Within r²SCAN, Zr₂Sb (zirconium antimonide) [P-62m, no. 189] is found to have a Fermi-level density of states g(E_F) in the presence of SOC of 0.95 per eV per atom.
the Ca-La-Mg compound CaLa₂Mg₉ [R-3m, no. 166] was studied in r²SCAN, where its hyperbolic spectral bandwidth Δ(ħω) equals 0.00 eV and its average interband ε₂ between 800 and 2500 nm equals 46.
Within r²SCAN, Ba₃P₄O₁₃ [P-1, no. 2] is found to have a mean atoms-in-molecules (AIM) basin volume for Ba of 24.5 Å³, a mean atoms-in-molecules (AIM) basin volume for P of 2.9 Å³ and a mean atoms-in-molecules (AIM) basin volume for O of 16.7 Å³.
Zr₄GaC₂Bi [P-6m2, no. 187] was studied in r²SCAN, where its mean atomic volume equals 17.9 Å3/atom.
the Ca-Ni-Al compound CaNi₂Al₉ [P6/mmm, no. 191] was studied in r²SCAN, where its DOS(E_F) equals 0.32 per eV per atom.
the W-Mo compound WMo₂ [Cmmm, no. 65] was studied in r²SCAN, where its W 5d partial density of states at the Fermi level per eV per W atom equals 0.31 and its Mo 4d partial density of states at the Fermi level per eV per Mo atom equals 0.49.
K₆Si₂O₇ [P2₁/c, no. 14] was studied in r²SCAN, where its dE_g/dP equals 124 meV/GPa, its calculated band gap volume deformation potential equals -5.64 eV, its calculated a_V (lowest direct gap) equals -5.64 eV and its K equals 45.5 GPa.
HfSnO₃ (hafnium tin oxide) [R-3, no. 148] was studied in r²SCAN+rVV10, where its principal EFG component V_zz at the Hf site equals 13.9 ×10²¹ V/m², its hafnium electric field gradient (EFG) asymmetry parameter equals 0.00, its Hf quadrupolar coupling magnitude equals 1134 MHz, its highest Hf NQR frequency equals 243 MHz, its principal EFG component V_zz at the Sn site equals -19.0 ×10²¹ V/m² and its tin electric field gradient (EFG) asymmetry parameter equals 0.00.
Sn4As3P [P4/mmm] was studied in r²SCAN, where its Fermi-level density of states g(E_F) in the presence of SOC equals 0.34 per eV per atom.
Within r²SCAN+rVV10, C₁₂H₁₈N₈O₂ [P-1, no. 2] is found to have a mean atomic volume of 9.0 Å3/atom. Experiment gives it a volume of 9.44 Å³/atom (123 K, diffraction).
Within r²SCAN, Zr₃RhO (zirconium rhodium oxide) [Cmcm, no. 63] is found to have an imaginary part of the interband dielectric function at 3 eV of 11 and an imaginary part of the interband dielectric function at 5 eV of 10.
the Ca-Ag-Zn compound CaAg₄Zn₂ [I4/mmm, no. 139] was studied in r²SCAN, where its unscreened intraband plasma energy equals 6.04 eV, its minimum unscreened plasma energy over polarizations equals 5.89 eV, its lowest plasmon excitation energy equals 7.62 eV, its quasi-static Q_LSPR (−ε_1/ε_2) at 633 nm equals 1.5, its solar absorptance of an opaque sample equals 23 % and its daylight transmittance of a 10 nm film equals 32 %.
the Zr-Ta-Nb compound ZrTa₂Nb₂ [R-3m, no. 166] was studied in r²SCAN, where its formation energy per atom equals 0.10 eV/atom.
Within r²SCAN, LaAlSn [P3m1] (remark: metallic, and in good metals electrons carry most of the heat) is found to have a B/G ratio of 1.47, a longitudinal wave velocity of 4.42 km/s, a transverse acoustic velocity of 2.64 km/s, an average acoustic velocity of 2.92 km/s, a characteristic Debye temperature Θ of 289 K and an amorphous limit of the lattice thermal conductivity of 0.60 W/(m K).
Within r²SCAN, BaCo₂GeP [I4mm, no. 107] is found to have a shear modulus of elasticity of 54.3 GPa, an elastic modulus (E) of 135 GPa, a lateral contraction ratio ν of 0.24, a density ρ of 6.41 g/cc, a K of 85.1 GPa and a Ranganathan–Ostoja-Starzewski anisotropy index of 0.38.
the Ti-Mn-Fe compound TiMnFe [Imma, no. 74] was studied in r²SCAN, where its volume magnetization μ_0M equals 0.92 T and its spin polarization P at the Fermi energy equals 62 %.